Calculated properties

Q: What does DFT-PBEsol give for MgC2 (magnesium acetylide) (P4_2/mnm) ((100)-plane biaxial strain: +3%, cell clamped out of plane) (remark: doubtful)?
A: The hole mass (harmonic mean over directions) is 1.448 m_e.

Q: What does DFT-PBEsol give for ordered RuMoSi1.5Ge0.5 (P4mm)?
A: The theoretical band gap is 0.0 eV.

Task: estimate the DFT-PBEsol result for AgBi2In8 (C2/m) (under biaxial strain of -2.4% in the (100) plane) (remark: doubtful).
Answer: energy relative to the unstrained cell 1.974 meV/atom

Q: What does DFT-PBEsol give for Ge2Sn7C (Imm2)?
A: The volume is 28 Å³ per atom.

Task: estimate the DFT-r2SCAN result for CdCsLaTe3 (Cmcm) (uniaxially strained by -0.75% along [100]).
Answer: volume 41 Å³ per atom
Experiment gives unstrained CdCsLaTe3 (Cmcm) a volume of 39.28 Å³/atom (293 K, diffraction).

Task: estimate the r2SCAN+SOC result for Ta2Ir5RuGe4 (I4/mmm).
Answer: density of states within about 0.4 eV of the Fermi level 0.420 states/eV per atom

Task: estimate the DFT-PBEsol result for BeCu4Ge2Se6Te2Zn (Pm) ((001)-plane biaxial strain: +1.6%, cell clamped out of plane).
Answer: energy relative to the unstrained cell 4.994 meV/atom and mean in-plane stress, positive in tension 2.312 GPa

Q: What does DFT-PBEsol give for Co3NiRu2 (Pm) (under 1.5 GPa)?
A: The volume is 11 Å³ per atom.